Calculated properties

S5Ta2 (space group Pmmn, #59)
functional: r2SCAN
remark: doubtful: it includes the strain energy of another functional's geometry
ΔH_f: -0.9 eV atom⁻¹

niobium nitride (space group I4_1md, #109)
functional: PBE
remark: without LO-TO splitting
highest-frequency Γ mode without LO–TO splitting: 574 cm^-1

GeSiO4 (space group F-43m)
functional: PW91
remark: doubtful
hole eff. mass (directional harmonic avg.): 1.964 m0

S3SbTl3 (space group R3m, #160), [0001]–[1-100] shear strain: +4.5%
functional: r2SCAN
hole eff. mass (directional harmonic avg.): 0.377 m0
measured: unstrained S3SbTl3 (R3m): hole mass = 0.196 m_e (light holes, 10 K, from exciton line shapes in wavelength-modulated reflection)

MoSSe, sheet
functional: GFN1-xTB (tight binding)
hole eff. mass (directional harmonic avg.): 1.582 m0

HfN3TiZr (space group Imm2, #44), +1.5% axial strain along [100] at fixed cross-section
functional: PBEsol
avg. NN distance r_NN: 2.204 Å
minimum first-shell distance around N: 2.196 Å
maximum first-shell bond length around nitrogen: 2.294 Å

HfSe6TaV (space group P3m1, #156), biaxially strained by +3% in the (0001) plane
functional: optB88-vdW
total magnetic moment per atom: 0.1 μ_B/atom

As3BiFe4Li4 (space group P4mm, #99), spins antiparallel between neighbouring (100) planes
functional: AM05
atomic volume: 15 Å³/atom

ordered TiGa0.5Al0.5 (space group P4/mmm, #123), biaxially strained by +1.5% in the (001) plane
functional: LDA
remark: without LO-TO splitting
highest-frequency Γ mode without LO–TO splitting: 312 cm^-1

Hf2KO6Sc (space group Pmm2, #25)
functional: MACE-MPA-0 (machine-learned potential)
remark: without LO-TO splitting
highest-frequency Γ mode without LO–TO splitting: 726 cm^-1

In2GaAl2P5 (space group Cm), -2% biaxial strain in the (001) plane
functional: GFN1-xTB (tight binding)
atomic volume: 23 Å³/atom

ordered Hf0.5Ti0.5O2 (space group P-4m2, #115)
functional: GW (G0W0@PBE)
calculated E_g: 3.9 eV
measured: Hf0.5Ti0.5O2 (orthorhombic, Pbcn): optical gap = 3.42 eV (film, annealed, indirect allowed transition, XPS Hf:Ti 0.38:0.62, optical absorption)